crystal; symmetry; case; measured; functional; remark; result
LiCuSc2S4; I-42m; on the lattice of LiCuSc2Se4; -; r2SCAN; -; lowest ω_opt(Γ) (< 0 if imaginary) 72.59 cm-1
CdTlPSe; R3m; -; -; PET-MAD-S 1.6 (machine-learned potential); without LO-TO splitting; ω_max(Γ) 277 cm-1
monoclinic Zn6Se2Te3S; C2; -; -; PBEsol; -; V/N 20.4 A^3/atom
monoclinic Sn2HfS4Se2; Cm; (001) in-plane biaxial strain of +2.4%, no out-of-plane cell relaxation; -; HSE06+D3(BJ); -; calculated band gap 1.08 eV
tetragonal B7N4P3; I-4m2; pressure: 1.5 GPa; -; PBEsol; without LO-TO splitting; ω_max(Γ) 1063 cm-1
rhombohedral ScCsSSe; R3m; -; -; PBEsol; -; formation energy per atom -1.66 eV per atom
Cr2InGaO8; Imm2; -; -; r2SCAN; -; "DOS near EF (about ±0.4 eV) 0.304 states/eV per atom; spin polarisation near the Fermi level 99.84 %; largest on-site spin moment 1.396 Bohr magnetons"
monoclinic rubidium bisulfide (RbHS); P21/m; ε_biax = -1.5% in the (010) plane; -; PBEsol; -; "lowest ω_opt(Γ) (< 0 if imaginary) 28.63 cm-1; average electronic part of the relative permittivity 2.943; directionally averaged long-wavelength refractive index 1.716"
trigonal zinc telluride (ZnTe); P-3m1; -; ZnTe (F-43m): band gap = 2.39 eV (2 K); HSE06+D3(BJ); -; calculated band gap 1.74 eV
tetragonal GaInAg2Te4; I-4; pressure: 2 GPa; -; r2SCAN; -; lowest ω_opt(Γ) (< 0 if imaginary) 23.69 cm-1
orthorhombic NiWTi2; Immm; -; -; optPBE-vdW; -; DOS near EF (about ±0.4 eV) 0.706 states/eV per atom
tetragonal Al6CoSr; P4/mmm; -; -; PET-OMat-S (machine-learned potential); -; V/N 19.2 A^3/atom
tetragonal MgAgYLa; P4mm; -; -; PBEsol; -; "direction-averaged resistivity scaling figure of merit (ρ0λ) 24.09 10⁻¹⁶ Ω m²; ρλ perpendicular to the c-axis 23.07 10⁻¹⁶ Ω m²; ρλ product along [001] 26.40 10⁻¹⁶ Ω m²; Poisson's ratio (Voigt–Reuss–Hill average) 0.303; polycrystalline longitudinal sound velocity 3.764 km/s; transverse sound velocity vt of the polycrystalline aggregate 2.002 km/s"
monoclinic Zn3SeTe2; Cc; -; -; PBEsol; -; conduction-band effective mass 0.08 m₀
Ni5Al3; Cmmm; +2% biaxial strain in the (100) plane, other dimensions held; -; HSE06; -; lowest ω_opt(Γ) (< 0 if imaginary) 113.6 cm-1
In2Ga2SbAs3; Cm; -; -; PBEsol; -; compression modulus 57 GPa
tetragonal Co4WMoTi6; I4/mmm; -; -; PBEsol; -; "polycrystalline longitudinal sound velocity 5.723 km/s; transverse sound velocity vt of the polycrystalline aggregate 2.645 km/s; elastic-constant Debye temperature TD 371.5 K"
LiAgCu; Imm2; on the lattice of AuAgCu; -; r2SCAN; -; "DOS near EF (about ±0.2 eV) 0.293 states/eV per atom; isotropically averaged Drude plasma energy 7.359 eV; direction-averaged resistivity scaling figure of merit (ρ0λ) 9.908 10⁻¹⁶ Ω m²"
rhombohedral Sr2CsO6I; R-3; -; -; MN15; -; calculated band gap 6.16 eV
Ti3TaZn2; P-3m1; -; -; r2SCAN; -; "crystallographic density Dx 7.874 g/cm³; average nearest-neighbor distance 2.650 Å; unit cell dimension a 4.504 Å; cell parameter along the c axis 5.465 Å; average Zn-site bond length (11 nearest neighbors) 2.811 Å"
TlCu2InCl6; R-3; -; -; evGW0@r²SCAN; -; calculated minimum direct energy gap 3.272 eV
monoclinic LiNa3Cs2AsP; Pm; -; -; HSE06; -; "unit cell dimension a 7.084 Å; b-axis lattice constant 4.915 Å; cell parameter along the c axis 7.213 Å; crystallographic density Dx 2.960 g/cm³; average nearest-neighbor distance 3.030 Å; β (conventional cell) 90.65 degrees"
Sr3Ti2ZrO9; P-3m1; +2.4% biaxial strain in the (0001) plane, other dimensions held; -; GW (G₀W₀@HSE06); -; calculated band gap 3.96 eV
RbAuH2; R-3m; -; -; TASK; -; conduction-band effective mass 0.63 m₀
MoRu3; P63/mmc; on the lattice of MoCo3; -; PBEsol+DMFT; -; calculated band gap 0.00 eV
tetragonal ordered Sn0.2Si0.8C; I-4m2; -; -; HSE06; doubtful: it includes the strain energy of another functional's geometry; formation energy per atom -0.01 eV per atom
trigonal GaTaHfC; P-3m1; -; -; PET-OMAD-S (machine-learned potential); -; formation energy per atom -0.69 eV per atom
cubic AuMgSb; F-43m; -; -; PET-OMat-S (machine-learned potential); -; "polycrystalline longitudinal sound velocity 3.212 km/s; transverse sound velocity vt of the polycrystalline aggregate 1.426 km/s; elastic-constant Debye temperature TD 168.1 K"
trigonal Al2CuAg3; P3m1; -; -; PET-OMAD-S (machine-learned potential); without LO-TO splitting; ω_max(Γ) 324 cm-1
BaMgAg2Si; I-4m2; on the lattice of BaMgAg2Al; -; HSE06; without LO-TO splitting; ω_max(Γ) 202 cm-1
rhombohedral ordered Mg0.5Hg0.5S; R-3m; -; -; r2SCAN; -; "crystallographic density Dx 4.972 g/cm³; average nearest-neighbor distance 2.388 Å; unit cell dimension a 3.943 Å; cell parameter along the c axis 21.51 Å; average S-site bond length (4 nearest neighbors) 2.534 Å"
hexagonal ZnAu; P-6m2; -; -; r2SCAN; -; DOS near EF (about ±0.2 eV) 0.363 states/eV per atom